Within r2SCAN+rVV10, SiC [P-6m2] (+2.4% biaxial strain in the (0001) plane) is found to have a lowest zone-centre optic mode frequency (negative when imaginary) of 62.87 cm^-1.
α-MoO3 was studied in r2SCAN+rVV10, where its B0 equals 61 GPa.
monoclinic CdCl4Zn [C2/m] was studied in PBE+D3(BJ), where its formation enthalpy equals -1.19 eV/atom.
Within MACE-MPA-0 (machine-learned potential), orthorhombic MoN2Nb [Imm2] is found to have a Hill shear modulus of 154.9 GPa, an E_VRH of 409.4 GPa, a Voigt-Reuss-Hill Poisson ratio ν_VRH of 0.322, a longitudinal wave speed cL in a polycrystal of 8.277 km/s, a vt (polycrystal) of 4.241 km/s and an elastic Debye temperature θD of 646.8 K.
trigonal Cd3Hg3SSe5 [P3m1] was studied in PBEsol, where its lowest zone-centre optic mode frequency (negative when imaginary) equals 16.08 cm^-1.
RuRhAl2 [P4/mmm] (+2% uniaxial strain along [110]) was studied in PBE, where its cell volume per atom equals 13.7 Å³ per atom.
Within PBE, rhombohedral CaSe8Ti4 [R-3m] (remark: doubtful) is found to have a density of states within about 0.4 eV of the Fermi energy of 0.518 states/eV per atom.
trigonal CuGa2 [P-3m1] (keeping the Al2Cu lattice) was studied in MS2, where its density of states within about 0.2 eV of the Fermi energy equals 0.271 states/eV per atom and its Fermi velocity averaged over the Fermi surface equals 10.54 10⁵ m/s.
rhombohedral AlGa2InO6 [R3] (R3 ordering, 46% unlike pairs) was studied in PBE, where its formation enthalpy equals -1.99 eV/atom.
Within AM05, K4AlTaCl12 [R-3m] (remark: doubtful) is found to have a me* of 1.62 mₑ.
monoclinic LiO4V2 [P21/m] (-1.5% uniaxial deformation along [001]) was studied in PBEsol, where its density of states within about 0.4 eV of the Fermi energy equals 0.526 states/eV per atom, its spin polarization near the Fermi level equals 83.46 % and its maximum local spin moment equals 1.346 μ_B.
Within PBEsol, orthorhombic FeMnNi2P2 [Pmn21] (biaxial ε∥ = +1%, (001) plane) is found to have a calculated VBM–CBM gap of 0.00 eV.
3C-AlN (biaxial ε∥ = -2%, (111) plane) was studied in PBEsol, where its cell volume per atom equals 10.1 Å³ per atom. In experiments on unstrained AlN (P63mc), the volume is 10.43 Å³/atom (diffraction).
Within GLLB-SC, trigonal GeMg4O8Si [P3m1] (-0.8% uniaxial deformation along [0001]) (remark: doubtful: the differences between the cells may be largely numerical noise or rounding) is found to have a me* of 0.51 mₑ.
Within LDA, orthorhombic FeO4V [Cmmm] is found to have a density of states within about 0.2 eV of the Fermi energy of 0.723 states/eV per atom, a spin polarization near the Fermi level of -60.93 % and a maximum local spin moment of 1.357 μ_B. Experiment gives FeO4V (P-1) an ordered moment of 4.51 μB (for Fe, the largest of three sites, along the ellipse's major axis, at 2 K, by neutron diffraction).
hexagonal NaPSn [P63mc] (+3% (10-10) biaxial strain, out-of-plane dimension fixed) was studied in PBE, where its lowest zone-centre optic mode frequency (negative when imaginary) equals 22.78 cm^-1.
sinoite (N2OSi2) (biaxial ε∥ = -3%, (010) plane) was studied in PBE0@PBE, where its calculated VBM–CBM gap equals 7.79 eV.
trigonal Au3ClCsP [P3m1] was studied in PBE, where its harmonic mean of the directional hole effective masses equals 0.322 mₑ, its Hill shear modulus equals 3.31 GPa, its E_VRH equals 8.98 GPa, its C11 equals 28.98 GPa and its C12 equals 11.91 GPa.
Within r2SCAN+D3(BJ)+SOC, cubic Sn3Y [Fm-3m] (at 2 GPa) is found to have a density of states within about 0.2 eV of the Fermi energy of 0.661 states/eV per atom.
ζ′-Ag2Ga (biaxial ε∥ = +0.5%, (0001) plane) was studied in PBE, where its cell volume per atom equals 17.4 Å³ per atom.
Within PBE, orthorhombic GeSiTi [F222] (+3% uniaxial deformation along [001]) is found to have a density of states within about 0.2 eV of the Fermi energy of 0.408 states/eV per atom and a uniaxial stress (+ tensile, − compressive) of 8.942 GPa.
orthorhombic AuO6Ti2Y [Pmn21] was studied in r2SCAN, where its volumetric mass density equals 6.647 g/cm3, its mean nearest-neighbor separation equals 1.950 Å, its unit-cell parameter a equals 7.355 Å, its b equals 5.985 Å, its unit-cell parameter c equals 5.421 Å and its average nearest-neighbor distance at the 3-coordinate Au site equals 2.254 Å.
rhombohedral Br3Cr was studied in rev-vdW-DF2, where its calculated VBM–CBM gap equals 1.32 eV. In the lab, it shows an optical gap of 1.48 eV (1.6 K, photoluminescence).
Within PET-OMat-S (machine-learned potential), monoclinic CN5Ti6 [C2/m] (biaxial ε∥ = +0.75%, (100) plane) is found to have a strain energy per atom of 1.748 meV/atom and a direction-averaged in-plane stress σip (positive for tension) of 3.842 GPa.